Ag3CuAl4 in P4/mmm by r²SCAN => density 6.568 g/cm³, mean distance to the nearest neighbour 2.749 Å, lattice constant a 4.013 Å, lattice constant c 7.771 Å, mean distance from the Ag site to its 8 nearest neighbours 2.809 Å
corundum-type vanadium sesquioxide in R-3c by r2SCAN+D3(BJ)-ATM => volume 10 Å³ per atom [measured: volume = 9.86 Å³/atom (diffraction)]
SnAlZn4La6 in I4/mmm by r²SCAN => density 6.257 g/cm³, mean distance to the nearest neighbour 3.261 Å, lattice constant a 5.279 Å, lattice constant c 23.63 Å, mean distance from the Sn site to its 8 nearest neighbours 3.374 Å
MgSiO3 in P21/m by LDA => energy of formation -3.1 eV per atom [measured: MgSiO3 (enstatite, Pbca): formation enthalpy = -1549 kJ/mol (298 K)]
TiO in P-62m by HISS => lowest optical phonon at the zone centre (negative if imaginary) 263.7 cm⁻¹
Ti6Al3C2N in Cm, +2.4% biaxial strain in the (010) plane by GGA-PBEsol => lowest optical phonon at the zone centre (negative if imaginary) 152.5 cm⁻¹
LuLa3S4F4 in Imm2 by LDA (remark: doubtful: it includes the strain energy of another functional's geometry) => energy of mixing from LaSF and LuSF in the P63/mmc structure 20.93 meV/atom
TiScNO2 in I2_12_12_1 by GGA-PBEsol (remark: without LO-TO splitting) => top optical phonon 864 cm⁻¹